First-principles data

Formula & Symmetry & Case & Functional & Remark & Result & experimental value \\
\hline
SrIrRhB$_{2}$ & I$\bar{4}$m2 & - & hybrid DFT (HSE06) & without LO-TO splitting & highest zone-center phonon frequency 571 cm-1 & - \\
Sc$_{4}$SeS$_{3}$Cl$_{4}$ & Fmm2 & - & r²SCAN+D3(BJ) & doubtful & hole mass (harmonic mean over directions) 0.637 m_e & - \\
MnGeO$_{3}$ ilmenite & - & - & hybrid DFT (HSE06) & - & volume 10.4 Å³/atom & MnGeO3 (Pbca): volume 12.20 Å³/atom (diffraction) \\
Hf$_{2}$SnS$_{4}$Se$_{2}$ & Cm & - & rVV10 & - & shear modulus (Hill average) 19.65 GPa; Young's modulus (Hill average) 49.56 GPa; Poisson's ratio (Hill average) 0.261 & - \\
Mg$_{4}$IrCu & I422 & - & DFT (LDA) & - & formation energy -0.26 eV/atom & - \\
Ti2InN & R-3m & - & rev-vdW-DF2 & - & formation energy -1.17 eV/atom & - \\
AgCuIn$_{2}$Se$_{4}$ & I$\bar{4}$ & pressurized to 4 GPa & PBE0-1/3 & - & calculated band gap 2.25 eV & AgCuIn2Se4 (alloy, I-42d): band gap 1.09 eV (film, 300 K, optical transmission) \\
ordered Ba$_{0.5}$Sr$_{0.25}$Ca$_{0.25}$S & P2/m & - & DFT (PBEsol) & - & volume 28.0 Å³/atom & - \\
Bi2Se2IBr & Pm & +0.8% uniaxial strain along [001] & rVV10 & - & lowest optical phonon at the zone centre (negative if imaginary) 37.50 cm⁻¹ & - \\
LiNi$_{2}$Si & Fm$\bar{3}$m & - & HSE12s+SOC & - & density of states within about 0.2 eV of the Fermi level 0.395 states/eV per atom; mean Fermi velocity 7.424 10⁵ m/s & - \\
InSbS$_{3}$ & Cmc2$_{1}$ & - & rVV10 & without LO-TO splitting & highest zone-center phonon frequency 294 cm-1 & - \\
ordered Mg$_{0.5}$Zn$_{0.5}$S$_{0.5}$Se$_{0.5}$ & R3m & -0.8% equibiaxial strain in (10$\bar{1}$0) & PET-OMat-S+D3(BJ) (machine-learned potential) & - & energy relative to the unstrained cell 0.853 meV/atom; mean in-plane stress, positive in tension -0.753 GPa & - \\
BiAcRb$_{2}$S$_{4}$ & P2/m, #10 & at 6 GPa & HSE06+BSE & - & refractive index at 589 nm with excitons 2.789 & - \\
InZnAs$_{2}$ & P2/m & - & hybrid DFT (HSE06) & - & calculated band gap 0.00 eV & - \\
IrSF & P3m1 & pressurized to 4 GPa & optPBE-vdW & without LO-TO splitting & highest zone-center phonon frequency 462 cm-1 & - \\
SnSiTe$_{3}$ & P$\bar{3}$1m & - & r²SCAN+rVV10+SOC & - & calculated band gap 0.00 eV & - \\
Ba4H4IBr3 & I4mm & - & PET-MAD-S 1.6 (machine-learned potential) & - & lowest optical phonon at the zone centre (negative if imaginary) 63.67 cm⁻¹ & - \\
KIrSe$_{2}$ & R3m & - & BLYP & - & mean electron effective mass 0.37 m_e & - \\
Sn6S2Se3Te & P2/m & - & DFT (r2SCAN) & without LO-TO splitting & highest zone-center phonon frequency 201 cm-1 & - \\
HfHgTe$_{2}$ & R$\bar{3}$m & - & DFT (r2SCAN) & - & volume 37.6 Å³/atom & - \\
ordered In$_{0.25}$Al$_{0.75}$As$_{0.25}$Sb$_{0.75}$ & Amm2 & - & DFT (r2SCAN) & - & formation energy -0.32 eV/atom & - \\
rock-salt InP & - & - & DFT (PBEsol) & - & bulk modulus 85 GPa & bulk modulus 130 GPa (6-coordinate, high-pressure phase) \\
ordered Mg$_{0.25}$Hg$_{0.75}$S$_{0.5}$Te$_{0.5}$ & Pm & +0.8% equibiaxial strain in (001) & DFT (r2SCAN) & - & lattice constant a 7.247 Å; lattice constant b 4.442 Å; lattice constant c 7.476 Å; density 6.522 g/cm³; mean distance to the nearest neighbour 2.582 Å; shortest distance from Mg to its first shell of neighbours 2.426 Å & - \\
MgGa$_{2}$ & C2/c & - & hybrid DFT (HSE06) & doubtful: it includes the strain energy of another functional's geometry & formation energy -0.06 eV/atom & MgGa2 (phase not stated): formation enthalpy -34.2 kJ/mol (referred to solid Mg and solid Ga) \\
Lu2Tl2SSe3 & P3m1 & - & DFT (PBEsol) & - & lowest optical phonon at the zone centre (negative if imaginary) 32.43 cm⁻¹; mean electronic relative permittivity 8.699; long-wavelength refractive index (mean over directions) 2.949; birefringence (extraordinary less ordinary index) 0.158 & - \\
BaMgCu2Si2 & P-3m1 & - & DFT (PBEsol) & - & resistivity times mean free path, ρλ (in the basal plane) 12.00 10⁻¹⁶ Ω m²; Poisson's ratio (Hill average) 0.236; longitudinal speed of sound in a polycrystal 5.224 km/s; transverse speed of sound in a polycrystal 3.071 km/s; elastic Debye temperature 379.7 K & - \\
D022 NbAl$_{3}$ & - & (110) plane strained biaxially by -2.4%, remaining dimensions unchanged & MACE-MPA-0 (machine-learned potential) & - & energy relative to the unstrained cell 25.91 meV/atom; mean in-plane stress, positive in tension -11.91 GPa & - \\
HfGe$_{3}$O$_{8}$ & Cmmm & - & DFT (r2SCAN) & - & bulk modulus 243 GPa & - \\
CaMg$_{5}$As$_{4}$ & P$\bar{3}$m1 & - & HSE12 & without LO-TO splitting & highest zone-center phonon frequency 292 cm-1 & - \\
Ga$_{3}$N$_{2}$As & P3m1 & - & hybrid DFT (HSE06) & - & volume 14.7 Å³/atom & - \\
LaInGa & P3m1 & - & BEEF-vdW & - & calculated band gap 0.00 eV & - \\
Fe$_{2}$PbO$_{4}$ spinel & - & - & MS2 & not the ground state; doubtful: it includes the strain energy of another functional's geometry & formation energy -1.22 eV/atom & - \\